Computed values

monoclinic Hf₂Se₈SnV in P2/m, sheet, 1-layer-thick film
functional: HSE06+D3(BJ)
remark: not the ground state; doubtful: the cells may differ in a second way, such as a distortion that only some of them made, so their differences needn't come from the stated change
computed energy band gap: 0.50 eV

rhombohedral MgPb₃S₂Se₂ in R3̄m
functional: HSE06 hybrid DFT
computed energy band gap: 0.66 eV

monoclinic La₆NS₂Se₃ in C2/m, (0 1 0)-oriented surface, 6.1 Å thick layer
functional: HSE06 hybrid DFT
computed energy band gap: 0.00 eV

orthorhombic Mo₄NbW in Cmm2, (1 0 0)-oriented surface, 4.7 Å thick layer
functional: HSE06 hybrid DFT
computed energy band gap: 0.00 eV

ordered Cd₀.₅Hg₀.₅Te, (001) film, about 12 Å thick, orientation given in the ordered crystal's axes, with selenium in place of the outermost tellurium
functional: WC
computed energy band gap: 0.87 eV

tetragonal Al₂GaMn in P4₂/mnm
functional: PBEsol+DMFT
computed energy band gap: 0.00 eV

tetragonal C₄NbTa₄ in I4/m, (0 0 1)-oriented surface, 8.9 Å thick layer
functional: HSE06 hybrid DFT
computed energy band gap: 0.00 eV

rhombohedral LuNaSe₂ in R3̄m
functional: HSE06 hybrid DFT
computed energy band gap: 2.79 eV

fcc HRu, (1 1 0)-oriented surface, 9.8 Å thick layer
functional: BLYP
computed energy band gap: 0.00 eV

monoclinic S₂Sb₆Se₂Te₅ in C2/m
functional: HSE06+D3(BJ)
computed energy band gap: 0.55 eV

TeO3 in R-3c, (10-10) surface, 7.2 Å film
functional: HSE06 hybrid DFT
computed energy band gap: 2.38 eV
measured: bulk TeO3 (VF3-type rhombohedral (phase I, beta-TeO3), R-3c): band gap = 3.25 eV (powder)

Co3Cu, (11-20) film, about 7 Å thick ({110} on the underlying cubic axes), with Pt for the outermost Cu
functional: HSE06 hybrid DFT
computed energy band gap: 0.00 eV